First-principles data

## ordered TiSi$_{0.75}$Ge$_{0.25}$ (No. 10), under an applied pressure of 10 GPa
AM05 results
electronic DOS in a window of about ±0.2 eV centered on the Fermi energy: 0.544 states/eV per atom

## ordered PbS$_{0.2}$Te$_{0.8}$ (No. 139)
GFN1-xTB (tight binding) results
cell volume per atom: 28.7 Å³/atom

## Ga$_{4}$TeSe$_{2}$S (No. 160)
r2SCAN+D4 results
hole conductivity effective mass (directional harmonic mean): 0.311 m₀

## Co$_{4}$HfZrSi$_{4}$ (No. 12), -1.6% biaxial strain parallel to (001)
GGA-PBE results
cell volume per atom: 13.3 Å³/atom

## ZrSi5N8 (Pm), on the lattice of GeSi5N8
vdW-DF-C09 results
hole conductivity effective mass (directional harmonic mean): 1.124 m₀

## BaNb$_{3}$O$_{6}$ (No. 160)
GGA-PBE results
cell volume per atom: 12.8 Å³/atom
observed: volume = 13.19 Å³/atom (diffraction)

## LaHg2 (P6/mmm)
GGA-PBEsol results
remark: without LO-TO splitting
highest phonon wavenumber at q = 0 (without LO–TO splitting): 120 cm-1

## VTaO4 (P-4m2)
GGA-PBEsol results
enthalpy of formation: -2.51 eV per atom

## Sr2HfNbO6 (#123)
r²SCAN results
N(E$_{F}$): 0.250 states/eV per atom
G$_{Hill}$: 94.61 GPa
Hill-averaged Young's modulus: 241.7 GPa
elastic stiffness constant C$_{11}$: 373.6 GPa
elastic stiffness constant C$_{12}$: 82.50 GPa
elastic stiffness constant C$_{13}$: 90.03 GPa

## Sc$_{3}$AlN (No. 221), at the lattice parameters of Sc$_{3}$InN
MACE-MPA-0 (machine-learned potential) results
G$_{Hill}$: 72.48 GPa
Hill-averaged Young's modulus: 170.0 GPa
elastic stiffness constant C$_{11}$: 158.4 GPa
elastic stiffness constant C$_{12}$: 50.73 GPa
elastic stiffness constant C$_{44}$: 88.45 GPa
Poisson's ratio (Voigt–Reuss–Hill average): 0.173
observed: unstrained Sc3AlN (cubic, Pm-3m): Young's modulus = 249 GPa

## Ba$_{2}$BiPbS$_{6}$ (No. 12)
revPBE results
electronic DOS in a window of about ±0.2 eV centered on the Fermi energy: 0.551 states/eV per atom

## ordered GaAs$_{0.5}$Sb$_{0.5}$ (No. 156)
GGA-PBEsol results
softest optical mode frequency at q = 0 (negative if unstable): 40.33 cm-1